First-principles data

## Y6Si2CI6 (C2/m)
r²SCAN+D3(BJ) results
direction-averaged hole mass mh (harmonic mean): 0.637 mₑ
ΔH_mix relative to Y2CI2 (R-3m) and Y2SiI2 (R-3m): 24.14 meV atom⁻¹

## Ni2Co7Fe (P3m1)
HSE12s results
remark: doubtful: the cell isn't fully relaxed
electronic density of states near the Fermi level (within about 0.4 eV): 0.333 states/eV per atom
spin polarization near EF: -34.17 %
largest single-site spin moment (m_max): 3.432 μ_B

## GeSi7 (Pmn21), neutral Si-on-Ge antisite, 32-atom cell, Si-rich
DFT (LDA) results
remark: doubtful: it includes the strain energy of another functional's geometry
E_f: 0.08 eV

## CrTi2Te4 (C2/m), (110) surface, 3.6 Å film
hybrid DFT (HSE06) results
largest single-site spin moment (m_max): 3.915 μ_B

## Ba2PbF6 (Immm)
r²SCAN+SOC results
electron band mass: 1.48 mₑ

## CsAsS3 (Immm)
DFT (r2SCAN) results
electron band mass: 1.38 mₑ

## W2Ta3TiN6 (P3m1), neutral W vacancy defect (site 1 of 2), supercell of 48 atoms
N12 results
electronic density of states near the Fermi level (within about 0.4 eV): 0.320 states/eV per atom
net spin magnetic moment per cell: 0.004 μ_B
largest single-site spin moment (m_max): 0.001 μ_B

## SnCu2Cl6 (R3), 2D form, 4-layer
HSE06+D3 results
remark: doubtful
CBM depth below vacuum: 4.60 eV

## ZnCu2O3 (Pmmn)
MACE-MPA-0 (machine-learned potential) results
E_f: -0.91 eV per atom

## BiSrNa(10-10) slab (P-62m), 21.6 Å slab
PET-OMAD-S (machine-learned potential) results
surface formation energy: 0.55 J/m2

## RbCsTe (F-43m), neutral Cs vacancy defect, supercell of 24 atoms
DFT (r2SCAN) results
average outward movement of the atoms coordinating the defect site: 0.094 Å
largest host-atom relaxation distance: 0.220 Å

## AuBa2P(11-20) slab (R3m), 11.4 Å slab
DFT (r2SCAN) results
E_vac − E_VBM: 2.89 eV

## eta-Fe5Si3, substitutional Li impurity at the Fe site (15-fold site), 1/20 substitution
HISS results
electronic density of states near the Fermi level (within about 0.4 eV): 0.194 states/eV per atom
spin polarization near EF: -8.07 %
net spin magnetic moment per cell: 39.15 μ_B
largest single-site spin moment (m_max): 2.710 μ_B

## ZnCd2MgS4 (R3m), neutral S vacancy defect (next to 3 Mg and 1 Zn), 32-atom supercell, referenced to the pure elements
optB88-vdW results
remark: doubtful: it includes the strain energy of another functional's geometry
E_f: 4.17 eV

## TaLaSr2O6 (P21/c), substitutional Ca impurity at the La site, 1/4 substitution
DD-PBE0 results
calculated widest gap in the density of states around EF: 5.062 eV
calculated occupied-unoccupied gap: 0.665 eV
net spin magnetic moment per cell: 1 μ_B
largest single-site spin moment (m_max): 0.270 μ_B

## Ga2Co3(110) slab (P4/mmm), 4.0 Å slab
PBEsol+DMFT results
long-time d-shell moment in the paramagnet (maximum over sites): 1.352 μ_B
largest instantaneous d-shell magnetic moment: 1.778 μ_B
quasiparticle mass renormalisation: 3.026

## AuAg4, (001) film, about 10 Å thick ({100} on the underlying cubic axes)
hybrid DFT (HSE06) results
work function φ: 4.05 eV

## Na2SrS2 (P-3m1)
DFT-PBEsol results
calculated band gap: 2.87 eV

## GaSi2P (I-42d)
hybrid DFT (HSE06) results
calculated band gap: 1.26 eV

## Y3La3P2S4 (Cm)
N12 results
electronic density of states near the Fermi level (within about 0.4 eV): 0.496 states/eV per atom

## AgAuHf, thin (110)-oriented layer, approximately 8 Å thick, with Cd on the outermost Ag sites
DFT (r2SCAN) results
work function φ: 4.39 eV

## orthorhombic InS, substitutional Nb impurity at the In site, 1/16 substitution
vdW-DF-cx results
remark: doubtful: the moment doesn't fit the electron count, so bands are partly filled on this k-mesh
net spin magnetic moment per cell: 1.106 μ_B
largest single-site spin moment (m_max): 0.646 μ_B

## Co4IrRu2Ti (C2/m), substitutional Rh impurity at the Co site (site 1 of 3), 1/16 substitution
DFT-PBEsol results
electronic density of states near the Fermi level (within about 0.4 eV): 1.260 states/eV per atom

## Al3GaIn3As7 (Imm2), neutral As vacancy defect (site 2 of 7), supercell of 28 atoms
optB88-vdW results
calculated occupied-unoccupied gap: 0.000 eV

## body-centered cubic Na(111) slab, 19.3 Å slab
r²SCAN+D3(BJ) results
work function φ: 2.61 eV
experiment: Na (Im-3m): work function 2.75 eV

## InRbP(010) slab (C2/m), 10.4 Å slab
optB88-vdW results
remark: doubtful: it includes the strain energy of another functional's geometry
surface formation energy: 0.59 J/m2

## Sn3GeO8 (Pmmm), neutral O vacancy defect (site 1 of 4), supercell of 24 atoms
DFT (r2SCAN) results
calculated widest gap in the density of states around EF: 1.013 eV
calculated occupied-unoccupied gap: 1.013 eV

## Ta3Nb2CrC6 (P3m1)
DFT (r2SCAN) results
cell parameter a: 3.150 Å
lattice parameter c: 15.16 Å

## YB2C (Pbam), substitutional N impurity at the B site (next to 1 B and 2 C), 1/16 substitution
DFT (r2SCAN) results
cell parameter a: 6.692 Å
lattice parameter b: 6.766 Å
lattice parameter c: 3.771 Å
doped-site bond distance d_avg, averaged over the 3 nearest neighbours: 1.610 Å
change in cell volume per atom: -0.803 %

## Al2La2Ge(100) slab (Cmcm), 4.1 Å slab
rMS-RPBEl results
remark: doubtful: it includes the strain energy of another functional's geometry
surface formation energy: 0.94 J/m2

## Cu3SbS4 (P-43m)
WC results
electronic density of states near the Fermi level (within about 0.4 eV): 0.353 states/eV per atom

## TiCaO3 (Imma), substitutional P impurity at the O site (4-fold site), 1/24 substitution
r²SCAN+D3(BJ)-ATM results
remark: doubtful: it includes the strain energy of another functional's geometry
ΔE_sub: 8.19 eV